compound, symmetry, system, measured, functional, remark, result
B-type Y2O3, -, P = 20 GPa, Y2O3 (Ia-3) at ambient pressure: band gap = 5.6 eV (approximate), DFT-HSE06, -, theoretical band gap 5.91 eV
AgAlGeO4, I-4, "+2.4% biaxial strain in the (001) plane, other dimensions held", -, DD-PBE0, -, theoretical band gap 3.47 eV
trigonal TlGeBiI6, #149, -, -, DFT-r2SCAN, -, effective mass of electrons 0.43 m0
monoclinic HfTiTe4, #12, -, -, r2SCAN+D3(BJ), -, ΔH_f -0.90 eV/atom
tetragonal Ag3CuS2, #88, "(001)-plane biaxial strain: +1.6%, cell clamped out of plane", -, DFT-r2SCAN, -, median of the energy distribution of optical transitions 4.141 eV; total energy per atom referenced to zero strain 2.062 meV/atom; direction-averaged in-plane stress σ_ip (positive for tension) 1.218 GPa
cubic MnNi2Li, #225, -, -, WC, -, ⟨v_F⟩ 2.793 10⁵ m/s; electron spin polarization in an energy window around E_F 19.57 %; max. atomic spin moment m_s 2.956 μ_B
orthorhombic Sr3Au6Zn3AlGa2, #22, (010)-plane biaxial strain: -0.5%, -, PET-OMAD-S (machine-learned potential), -, volume per atom 20.9 Å^3/atom
tetragonal Ca2MnO4, #139, -, "ordered moment = 2 μB (tetragonal, for Mn, 4.2 K)", DFT (LDA), not the ground state, electronic density of states near the Fermi level (within about 0.2 eV) 0.251 states/eV per atom; electron spin polarization in an energy window around E_F 92.09 %; max. atomic spin moment m_s 2.504 μ_B
monoclinic Pb3GeSe4, #12, -, -, HISS, doubtful: it includes the strain energy of another functional's geometry, ΔE relative to the Pm configuration -5.916 meV/atom
tetragonal LaTeSe2O, #129, (001)-plane biaxial strain: +2.25%, -, DFT (LDA), -, electronic density of states near the Fermi level (within about 0.2 eV) 0.191 states/eV per atom
orthorhombic Mg2Hg3S4Se, #44, -, -, DFT-r2SCAN, -, effective mass of electrons 0.13 m0
triclinic C2H8ClN5O, #2, -1.5% [001] uniaxial strain, "unstrained C2H8ClN5O (P-1): volume = 9.67 Å³/atom (120 K, diffraction)", HSE06+D3(BJ), -, volume per atom 9.7 Å^3/atom